[GW (G0W0 from LDA)] Janus SnSSe (space group P3m1): calculated band gap = 1.1 eV; vs expt.: SnSSe (alloy, P-3m1): band gap 1.59 eV (nanostructure, diffuse reflectance)
[DFT (LDA)] T2-W₅B₂Si: calculated band gap = 0.0 eV; vs expt.: band gap 0 eV (Mo5SiB2 type (T2), a metal, no gap)